First-principles data

In experiments on Pd (fcc, Fm-3m), the mean surface energy is 2.1 J/m². According to DFT-r2SCAN, hcp Pd (10-10) (P63/mmc) (film thickness 9.4 Å) has a surface energy per unit area of 1.49 J/m². At the DFT (LDA) level, a neutral La vacancy in LaNi2Ge2 (I4/mmm) (25-atom cell, from the pure elements) (remark: doubtful: it includes the strain energy of another functional's geometry) shows a formation energy E_f of 4.69 eV. According to DFT-r2SCAN, PdPtAs4 (P-1) has a ΔH_f of -0.39 eV atom⁻¹. At the DFT-PBEsol level, TiWAl (001) (Fmm2) (film thickness 14.0 Å) shows a surface energy per unit area of 2.33 J/m². At the DFT-r2SCAN level, a P atom occupying a Si lattice site (P_Si) (site 2 of 7) in SnGe4Si7 (Cm) (14.3% P substitution) shows an a of 20.23 Å, a lattice constant b of 3.972 Å, a c of 6.904 Å, a ⟨d⟩ from the doped site to its 4 NNs of 2.372 Å and a change in cell volume per atom of -1.121 %. As measured, Ca2Mn3O8 (C2/m) has a volume of 11.53 Å³/atom (diffraction). At the PET-OMat-S+D3(BJ) (machine-learned potential) level, Ca2Mn3O8 (C2/m) (remark: not the ground state) shows an atomic volume of 11.8 Å³/atom. In experiments on WSSe (P3m1), the optical gap is 1.89 eV (film, 1 layer, 4 K, reflectance contrast and photoluminescence). According to PBE+D3(BJ), a sheet of WSSe (Cm) (2 layers) has a calculated E_gap of 1.09 eV. According to DFT-PBEsol, a neutral vacancy on the Ti sublattice (V_Ti) in Ti2Zr3Al (R32) (24-atom supercell) has a mean outward relaxation of the nearest neighbours around the defect of 0.002 Å and a greatest distance moved by any host atom of 0.346 Å. At the PET-MAD-S 1.6 (machine-learned potential) level, ordered ZnSe0.25Te0.625S0.125 (Pm) shows a v_t (polycrystal) of 2.175 km/s and a Θ_D (elastic) of 244.2 K. At the PET-OMat-S (machine-learned potential) level, a two-dimensional crystal of MgP2TiS6 (C2) (1L) (remark: not the ground state; doubtful: it includes the strain energy of another functional's geometry) shows a ΔH_f of -0.70 eV atom⁻¹. According to DFT (LDA), BaSnS2 (010) (P21/c) (film thickness 5.9 Å) has a surface energy per unit area of 0.29 J/m². According to DFT-r2SCAN, VOCl (Pmmn) has a net magnetic moment μ of 0.67 μB per atom. According to DFT-PBE, LuGa3O6 (Cm) has a calculated E_gap of 2.25 eV. At the HSE06@PBE level, a neutral vacancy on the O sublattice (V_O) (site 1 of 4) in ordered LuSi2Ta0.5Nb0.5O8 (P-4m2) (24-atom supercell) shows a calculated HOMO-LUMO gap of 2.170 eV. At the GFN1-xTB (tight binding) level, a neutral vacancy on the Se sublattice (V_Se) in NbWS2Se2 (P-6m2) (24-atom supercell) (remark: doubtful: it relaxed to a cell whose proportions differ from the given one's by over 8%) shows a D(E) averaged from about 0.4 eV below to about 0.4 eV above E_F of 0.556 states/eV per atom. At the DFT-PBEsol level, a Ga atom occupying a Ge lattice site (Ga_Ge) in ordered Ge0.5Si0.5O2 (C2221) (substituted fraction x = 1/4) shows a net spin magnetic moment per cell of 0.999 μB and a largest on-site spin moment of 0.142 μB.